DFT results

HSEsol run on scheelite-type CaMoO4 (I41/a) (remark: without LO-TO splitting) finished: highest zone-center phonon = 937 cm-1 [experiment: highest zone-centre phonon 880 cm⁻¹ (scheelite, powder, Raman)]
vdW-DF3-opt2 run on cubic potassium tantalum oxide (remark: without LO-TO splitting) finished: highest zone-center phonon = 530 cm-1 [experiment: highest zone-centre phonon 546 cm⁻¹ (single crystal, 300 K, hyper-Raman scattering)]